With DFT-PBEsol, we obtain for hexagonal SrMgGa4 (P6/mmm) a calculated energy gap of 0.0 eV. With DFT-r2SCAN, we obtain for hexagonal Ti6CuP2 (P-62m) a compression modulus of 155 GPa. Calculations on SrBi2O6 (P-31m) (+2% uniaxial strain along [11-20]) with mBJ yield a median photon energy of the optical transitions of 7.843 eV. With MACE-MPA-0 (machine-learned potential), we obtain for rhombohedral Ru2Co4Ag (R3m) an enthalpy of formation of 0.3 eV/atom. With DFT-r2SCAN, we obtain for monoclinic Li2MgI4 (P2/m) a relative energy E_rel (reference: Cmmm ordering) of 54.29 meV atom⁻¹. Calculations on monoclinic Ba4PtTeI2 (P2/m) with DFT-r2SCAN yield an avg. NN distance at the Te site (6 neighbors) of 3.441 angstrom. In experiments on SiC (24-layer polytype, R3m), the volume is 10.37 Å³/atom (diffraction). With GFN1-xTB (tight binding), we obtain for tetragonal SiC (P4_122) an average volume per atom of 12 Å^3/atom. In experiments on TiSe2 (P-3m1) at ambient pressure, the C33 is 39 GPa and the C44 is 14.3 GPa. Calculations on 1T-TiSe2 (P-3m1) (P = 0.5 GPa) with r²SCAN+D3(BJ) yield an elastic constant C13 of 16.57 GPa, an elastic constant C33 of 47.20 GPa and an elastic constant C44 of 17.29 GPa. With rev-vdW-DF2, we obtain for monoclinic Ni2Se3S (C2/m) (ε_biax = +1.5% in the (010) plane) a near-Fermi-level density of states (DOS, window half-width ≈ 0.4 eV) of 0.507 states/eV per atom, an energy relative to the unstrained structure of 2.861 meV atom⁻¹ and a direction-averaged in-plane stress σip (positive for tension) of 1.821 GPa. Experimentally, BeO (hexagonal, P63mc) has a Poisson's ratio of 0.26 (ceramic, 99.5% pure). With DFT-PBEsol, we obtain for BeO (Fm-3m) a Poisson's ratio (Hill) of 0.232. With vdW-DF-C09, we obtain for tetragonal CaLaZn (I4mm) (uniaxially strained by -0.8% along [100]) an average volume per atom of 28 Å^3/atom. Calculations on rhombohedral In2Al5Sb6As (R3m) with PET-MAD-S 1.6+D3(BJ) (machine-learned potential) yield an enthalpy of formation of -0.2 eV/atom.